Computed values

Within LDA, a neutral Te interstitial in La2PTe in R3m (28-atom cell, from the pure elements) (remark: doubtful: it includes the strain energy of another functional's geometry) is found to have an energy of formation of 0.15 eV.
A (11-20)-oriented surface of KIBr2 in R-3m (7.9 Å film) was studied in r²SCAN, where its ionisation energy equals 5.94 eV.
Within r²SCAN+SOC, RuSn2 in I4/mcm is found to have a calculated energy band gap of 0.00 eV.
Neutral Cu on the Pt site (Cu_Pt) (next to 11 Cu and 1 Pt) in Pt3Cu8 in C2/m (33-atom cell) was studied in HSEsol (remark: doubtful: the k-mesh, or the interpolation on it, may be too coarse), where its density of electronic states g(E) within roughly 0.4 eV on either side of the Fermi level equals 0.221 states/eV per atom.
A neutral Na vacancy (V_Na) in NaLiNb2Se4 in P-3m1 (32-atom cell, from the pure elements) was studied in HSE06 (remark: doubtful: it includes the strain energy of another functional's geometry), where its energy of formation equals 1.15 eV.
Ga7P2As5 in I-4m2 was studied in r²SCAN, where its calculated largest gap near E_F equals 1.291 eV and its calculated electronic gap between occupied and empty levels equals 1.291 eV.
The (10-10) surface of Ta2Co3Si in P63/mmc (12.5 Å film) was studied in r²SCAN, where its calculated energy band gap equals 0.00 eV.
Within SG4, Ca replacing La (Ca_La) in La2CuAl6Si4 in R-3m (1 in 8) (remark: doubtful: it includes the strain energy of another functional's geometry) is found to have a ΔE_sub of 0.72 eV.
Al4Ga4SeSTe10 in P1 was studied in r²SCAN, where its formation enthalpy equals -0.55 eV per atom.
Sc3Pd2Zn3 in P-62m was studied in BEEF-vdW, where its density of electronic states g(E) within roughly 0.4 eV on either side of the Fermi level equals 0.696 states/eV per atom.
Si replacing As (Si_As) in Ni5GaAs in P4/mmm (1 in 4) was studied in HISS, where its density of electronic states g(E) within roughly 0.4 eV on either side of the Fermi level equals 0.202 states/eV per atom.
Mg2ZnCd2HgTe6 in Cm was studied in Hartree-Fock (remark: doubtful: it includes the strain energy of another functional's geometry), where its excess enthalpy over a mechanical mixture of Cm Mg3Cd2HgTe6 and Cm Zn3Cd2HgTe6 equals 1.569 meV/atom.
Within PBEsol, a (110)-oriented surface of CuSbS2 (copper antimony disulfide) in C2/c (4.9 Å film) (remark: doubtful: the cells may differ in a second way, such as a distortion that only some of them made, so their differences needn't come from the stated change) is found to have a surface energy of 0.11 J/m2.
La2ScAlO6 in R-3 was studied in PBEsol (remark: doubtful: the cell and its end members may not have kept one structure), where its excess enthalpy over a mechanical mixture of R-3c LaAlO3 and R-3c LaScO3 equals 7.573 meV/atom.
Measurements on undoped ZnGeAs2 (I-42d) find a band gap of 1.15 eV. Pd replacing Zn (Pd_Zn) in chalcopyrite zinc germanium arsenide (12.5% Pd) was studied in MN15-L, where its calculated largest gap near E_F equals 0.680 eV and its calculated electronic gap between occupied and empty levels equals 0.000 eV.
Within PBEsol, the (010) surface of ScMoB2 in Amm2 (8.1 Å film) is found to have a density of electronic states g(E) within roughly 0.2 eV on either side of the Fermi level of 0.667 states/eV per atom.
Within r²SCAN, a (101)-oriented surface of Tl2SeBr6 in I4/m (11.8 Å film) is found to have a surface energy of 0.07 J/m2.
Within HSE06, LiLa2TaO6 in R-3 (remark: doubtful: it includes the strain energy of another functional's geometry) is found to have a formation enthalpy of -3.26 eV per atom.
Within PBEsol, VMo6 in C2/m is found to have a density of electronic states g(E) within roughly 0.4 eV on either side of the Fermi level of 0.587 states/eV per atom.
A (010)-oriented surface of MgRh3In2 in Cmmm (20.1 Å film) was studied in LDA, where its density of electronic states g(E) within roughly 0.2 eV on either side of the Fermi level equals 0.403 states/eV per atom.
Within HSE06, a slab cut parallel to the (110) plane of Co5Pt4 (about 11 Å thick ({100} on the underlying cubic axes), with Fe for the outermost Co) is found to have a density of electronic states g(E) within roughly 0.2 eV on either side of the Fermi level of 0.296 states/eV per atom, a spin polarisation near the Fermi level of -21.06 % and a maximum site-projected spin moment of 3.456 μ_B.
Within HSE03, a neutral Ga vacancy (site 2 of 3) in Mg2AgGa8 in P4/mmm (33-atom cell) is found to have a density of electronic states g(E) within roughly 0.4 eV on either side of the Fermi level of 0.330 states/eV per atom.
Within r²SCAN, CrIrGa2 in Fm-3m is found to have a density of electronic states g(E) within roughly 0.2 eV on either side of the Fermi level of 0.404 states/eV per atom, a mean Fermi speed of 3.767 10⁵ m/s, a spin polarisation near the Fermi level of 67.84 % and a maximum site-projected spin moment of 3.400 μ_B.
A (110)-oriented surface of Mn2Fe3Co2 in C2/m (7.6 Å film) was studied in PBEsol, where its surface energy equals 3.08 J/m2.